DFT results

MACE-MPA-0 (machine-learned potential) run on K₂Si₂O₅ (I4₁/a) finished: shear modulus (Hill average) = 26.26 GPa, Young's modulus (Hill average) = 69.65 GPa, elastic constant C11 = 115.5 GPa, elastic constant C12 = 38.21 GPa, elastic constant C13 = 50.01 GPa, elastic constant C33 = 93.89 GPa [measured: K2Si2O5 (amorphous): shear modulus 18 GPa, Young's modulus 48.9 GPa]
GFN1-xTB (tight binding) run on hexagonal BN finished: shear modulus (Hill average) = 79.69 GPa, Young's modulus (Hill average) = 197.6 GPa, elastic constant C11 = 843.6 GPa, elastic constant C12 = 240.0 GPa, elastic constant C13 = 1.30 GPa [measured: Young's modulus 33.9 GPa (hexagonal, ceramic, 297 K, hot-pressed, 97% BN, perpendicular to molding pressure), C11 788 GPa (hexagonal layered, Brillouin scattering), C12 150 GPa (hexagonal, pyrolytic); BN (cubic, F-43m): shear modulus 405 GPa (polycrystal, 298 K, binderless sintered, grain size 2-12 um)]